RbCdSb [P4/nmm, no. 129], +2.4% equibiaxial strain in (001) | PET-OMAD-S+D3(BJ) (machine-learned potential) | lowest optical phonon at the zone centre (negative if imaginary): 40.32 cm⁻¹
InGa2N3 [P3m1, no. 156], uniaxially strained by +1.2% along [1-100] | MACE-MPA-0 (machine-learned potential) | volume: 13.1 Å³/atom
AgCuAl [P3m1, no. 156], under 9 GPa | r²SCAN | lattice constant a: 2.751 Å | lattice constant c: 6.327 Å | density: 7.944 g/cm³ | mean distance to the nearest neighbour: 2.560 Å | shortest distance from Ag to its first shell of neighbours: 2.686 Å | longest distance from Ag to its first shell of neighbours: 2.751 Å
SrMgTa2N4 [I-4m2, no. 119] | LAK | density of states within about 0.2 eV of the Fermi level: 0.339 states/eV per atom
C [R-3m, no. 166], (0001) in-plane biaxial strain of +1.6%, no out-of-plane cell relaxation | rev-vdW-DF2 (remark: without LO-TO splitting) | top optical phonon: 1470 cm-1; vs experiment: unstrained C (diamond, Fd-3m): highest zone-centre phonon = 1332 cm⁻¹ (single crystal, T2g, Raman)
CdS [P63/mmc] | r2SCAN+rVV10 (remark: without LO-TO splitting) | top optical phonon: 278 cm-1; vs experiment: CdS (F-43m): highest zone-centre phonon = 246 cm⁻¹ (film, 4.1 nm, 100 K, in situ resonant Raman)
MgCdZnTe3 [P3m1, no. 156] | HSE06@PBE | calculated band gap: 1.61 eV
CaMn3Ni4O12 [Im-3, no. 204] | PBE+U | lattice constant a: 7.367 Å
Sc2TaVO8 [I-4, no. 82], -1% equibiaxial strain in (001) | r²SCAN | strain normal to the (001) plane: 0.778 %
WMoTe4 [Pm], +3% biaxial strain in the (001) plane, other dimensions held | PBE+D3(BJ) | density of states within about 0.4 eV of the Fermi level: 0.372 states/eV per atom | mean in-plane stress, positive in tension: 5.114 GPa
Ca2NH [P-6m2, no. 187], under 6 GPa | HSE06@PBE | calculated smallest direct gap: 2.641 eV
FeIr2Ni [P-6m2, no. 187], in the FeCo2Ni lattice | GGA-PBE | density of states within about 0.2 eV of the Fermi level: 1.109 states/eV per atom | mean Fermi velocity: 3.656 10⁵ m/s
cubic ScN | MS2 | volume: 11.4 Å³/atom; vs experiment: volume = 10.94 Å³/atom (diffraction)
MnP-type VAs, +3% equibiaxial strain in (010) | GGA-PBE | longest distance from V to its first shell of neighbours: 3.140 Å | strain normal to the (010) plane: -2.876 %
CoNiAl2 [Fm-3m] | optB88-vdW | volume: 11.8 Å³/atom
SnHfMoSe6 [P3m1, no. 156] | GGA-PBE | density of states within about 0.2 eV of the Fermi level: 0.247 states/eV per atom